First-principles data

| Crystal | Space group | System | Method | Volume [A^3/atom] | measured |
|---|---|---|---|---|---|
| monoclinic Sr$_2$FeCuO$_4$ | C2/m | under 4.5 GPa pressure | PBEsol | 13.8 | - |
| YGa2AlN4 | I-4 | - | r2SCAN | 12.6 | - |
| monoclinic Cu$_2$CdIn$_2$Se$_5$ | Cm | - | PBEsol | 24.8 | - |
| trigonal MgAl$_2$GeO$_6$ | P-3m1 | -2.4% (0001) biaxial strain | PET-OMAD-S+D3(BJ) (machine-learned potential) | 10.1 | - |
| tetragonal Nb$_8$Ga | I4/mmm | - | PET-OMAD-S (machine-learned potential) | 17.3 | - |
| tetragonal Ni$_2$PdAl | P4/mmm | - | OFR2 | 12.1 | - |
| SbAlCl6 | C2/m | -0.5% biaxial strain in the (010) plane | r2SCAN+D3(BJ) | 29.1 | - |
| α-molybdenum diboride | - | - | PBEsol | 8.6 | volume 8.14 Å³/atom (diffraction) |
| tetragonal Mg$_3$Sn$_2$ZnO$_6$ | P4mm | under 4.5 GPa pressure | HSE06+D3 | 14.0 | - |
| monoclinic ScBi$_3$Ru$_2$O$_9$ | C2/m | under 5 GPa pressure | HSE06 | 12.7 | - |
| trigonal PbMoF$_6$ | P312 | - | r2SCAN | 17.0 | - |
| hexagonal Hf$_3$RhMn$_2$Al$_3$ | P-62m | - | PBEsol | 15.9 | - |